crystal	symmetry	system	functional	atomic volume [Å^3/atom]	expt.
HgCl2	Pnma	+1.5% biaxial strain in the (100) plane	rev-vdW-DF2	28.1	unstrained HgCl2 (Pnma): volume 27.37 Å³/atom (diffraction)
ordered Si0.5Ge0.5S2	I-4	-	r2SCAN	23.2	-
LaSn2BiO6	R-3	+0.5% uniaxial strain along [11-20]	PET-OMAD-S (machine-learned potential)	16.1	-
Ag2Rh5	I4/mmm	-	PET-OMat-S (machine-learned potential)	15.1	-
SrCaZnP2	Cmc21	(001) in-plane biaxial strain of -2%	r2SCAN	22.9	-
Cd3Zn2Te4Se	Cm	at 1.5 GPa	PET-OMat-S (machine-learned potential)	31.0	-
CaAg	Pm-3m	-	HSE06	26.5	CaAg (Cmcm): volume 27.22 Å³/atom (diffraction)
Ag2CO3	P21/m	-	BEEF-vdW	14.1	volume 12.57 Å³/atom (diffraction)
PbZnSe2	Pmc21	-	HSE06	30.4	-
SnZrS2Se2	C2/m	-	r2SCAN+D3(BJ)	24.8	-
HgInN3O6	R3	-	r2SCAN	14.8	-
Sn4Zn4Te3Se5	Cmm2	ordered, space group Cmm2, 25% unlike pairs	rev-vdW-DF2	28.3	-